We ran DFT-PBE on Ti2ZnN2 (space group P4mm) (at p = 10 GPa) and found that its average DOS within approximately ±0.2 eV of the Fermi level is 0.473 states/eV per atom. We ran DFT-PBEsol on CuAlO2 (space group P63/mmc) (on the lattice of CuGaO2) and found that its lowest optical phonon frequency at Γ (imaginary shown as negative) is 83.77 cm^-1, its direction-averaged optical dielectric constant is 5.435, its static refractive index n(0) averaged over directions is 2.331 and its birefringence n∥ − n⊥ relative to the optic axis is -0.274. In experiments on unstrained CuAlO2 (R-3m), the electronic permittivity is 3.6 (single crystal, along c, refractive index from interference fringes). When Hf2CS MAX phase is calculated with rSCAN (remark: doubtful: it includes the strain energy of another functional's geometry), the E_form is -1.6 eV atom⁻¹. We ran DFT-PBEsol on ordered Zr0.5Ti0.5N (space group R-3m) (+2% biaxial strain in (0001), no Poisson relaxation) and found that its average nearest-neighbor distance ⟨dNN⟩ is 2.204 Å, its shortest Zr–neighbor distance in the first coordination shell is 2.268 Å and its longest Zr–neighbour distance in the first coordination sphere is 2.268 Å. When CuTiS2 (space group P-3m1) is calculated with DFT-PBE, the density is 4.747 g/cc, the average nearest-neighbor distance ⟨dNN⟩ is 2.485 Å, the unit-cell edge length a is 3.468 Å, the c-axis length is 5.894 Å and the mean distance d_avg of the 6 nearest atoms from the Ti site is 2.484 Å. When SiO2 (space group I41/amd) is calculated with BKS (force field), the energy per atom referenced to the I4/mmm structure is -201.8 meV/atom. We ran MACE-MPA-0 (machine-learned potential) on CaCuSe2 (space group P4/mmm) and found that its mean atomic volume is 23 Å³/atom. When ordered Zr0.5Hf0.5O2 (space group R-3m) is calculated with DFT-PBEsol, the bulk modulus K is 263 GPa. When WReO6 (space group Pmma) (uniaxial strain ε = +2% along [100]) is calculated with DFT-PBEsol, the mean atomic volume is 14 Å³/atom. When Ti2N2O (space group I4/mmm) is calculated with MACE-MPA-0 (machine-learned potential), the lowest optical phonon frequency at Γ (imaginary shown as negative) is 198.2 cm^-1. When In2NAs (space group R3m) (uniaxial strain ε = +2% along [0001]) is calculated with DFT (r2SCAN), the unit-cell edge length a is 3.877 Å, the c-axis length is 39.97 Å, the density is 6.101 g/cc, the average nearest-neighbor distance ⟨dNN⟩ is 2.335 Å, the shortest In–neighbor distance in the first coordination shell is 2.169 Å and the longest In–neighbour distance in the first coordination sphere is 2.621 Å. When ScZnAlO4 (space group R3m) is calculated with mBJ, the electron band mass is 0.81 m_e. When In6PAs4Sb (space group P3m1) (+2.4% uniaxial strain along [0001]) is calculated with DFT-PBE, the total energy per atom referenced to zero strain is 4.142 meV/atom and the uniaxial stress (tension positive) is 1.918 GPa. When In4Ga3Sb6As (space group R3m) is calculated with DFT-PBE, the E_form is -0.1 eV atom⁻¹. When anti-CdI2-type Ta2C is calculated with MS2, the mean atomic volume is 14 Å³/atom. In experiments on it, the volume is 13.77 Å³/atom (293 K, diffraction). When pyrochlore Y2Ge2O7 is calculated with DFT (r2SCAN), the mean atomic volume is 11 Å³/atom. Experiment gives Y2Ge2O7 (P41212) a volume of 13.02 Å³/atom (diffraction). When ZnSiO3 (space group Cm) (-2% uniaxial strain along [001]) is calculated with PBE+D3, the theoretical band-gap energy is 1.0 eV. When PbSi5N8 (space group R-3m) is calculated with DFT-PBE (remark: doubtful), the total (electronic + ionic) dielectric constant is 17. When α-AlF3 (space group R-3c) (+3% biaxial strain parallel to (0001)) is calculated with GW (G0W0@PBEsol), the theoretical band-gap energy is 12.2 eV. Measurements on unstrained AlF3 (R-3c) find a band gap of 11.0 eV (approximate value). We ran rev-vdW-DF2 on Sn5MgO6 (space group P4mm) (+1.5% biaxial strain in the (001) plane) and found that its electron band mass is 0.39 m_e. We ran MACE-MPA-0 (machine-learned potential) on SnSi3C2Ge2 (space group Pmm2) (+2% biaxial strain parallel to (001)) (remark: doubtful: it relaxed to a cell whose proportions differ from the given one's by over 8%) and found that its mean atomic volume is 17 Å³/atom. When SrPbPI (space group Pmm2) (lattice fixed to that of BaPbPI) is calculated with PBE+D3(BJ) (remark: without LO-TO splitting), the ω_max(Γ) is 261 cm^-1. When NaW2S4 (space group P2/m) is calculated with MACE-MPA-0 (machine-learned potential) (remark: without LO-TO splitting), the ω_max(Γ) is 376 cm^-1. We ran AM05+U on K2CaH2Br2 (space group P4/mmm) and found that its electron band mass is 0.83 m_e. When Hf4SSe6Te (space group Pm) (-1.2% biaxial strain parallel to (001)) is calculated with PBE+D3(BJ), the mean atomic volume is 24 Å³/atom. When KLiNb2O6 (space group R3) is calculated with DFT-PBE, the E_form is -2.5 eV atom⁻¹. We ran DFT (r2SCAN) on HfZrTi2Si4 (space group Pmmm) (at 6 GPa) and found that its unit-cell edge length a is 3.723 Å, its b lattice parameter is 4.310 Å, its c-axis length is 7.666 Å, its density is 6.451 g/cc, its average nearest-neighbor distance ⟨dNN⟩ is 2.666 Å and its shortest Hf–neighbor distance in the first coordination shell is 2.661 Å. When In3GaSe2S2 (space group P3m1) is calculated with PBE+D3(BJ), the mean atomic volume is 27 Å³/atom. We ran PET-MAD-S 1.6+D3(BJ) (machine-learned potential) on Janus SnSSe and found that its bulk modulus K is 38 GPa. We ran HSE06@PBE on Sn3SiO8 (space group R-3) (+1.6% biaxial strain in the (0001) plane) and found that its theoretical band-gap energy is 2.7 eV. We ran DFT-PBE on NbWGeSi3 (space group Cm) (at p = 4 GPa) and found that its average DOS within approximately ±0.2 eV of the Fermi level is 0.255 states/eV per atom. We ran DFT-PBEsol on LaScTaNbO8 (space group P2) (on the lattice of LaLuTaNbO8) and found that its theoretical band-gap energy is 3.4 eV.